Computed values

[rVV10] Ti2Ga (P63/mmc): total magnetic moment per atom = 0.00 Bohr magnetons per atom
[r2SCAN+rVV10] Ba9 O30 Sr1 Ti10 (P4, No. 75): cohesion energy = 6.62 eV atom⁻¹
[LDA] columbite calcium metaniobate: ion-clamped dielectric constant = 4.85
[PET-OMATPES (a learned potential that was trained on r2SCAN), at its own relaxed structure and not DFT's] Cu2 Ni1 Sn1 (Fm-3m, No. 225): formation energy from the elements = 0.08 eV atom⁻¹ [expt.: Cu2 Ni1 Sn1 (alloy, Fm-3m): formation enthalpy = -56.39 kJ/mol (298 K, tin solution drop calorimetry)]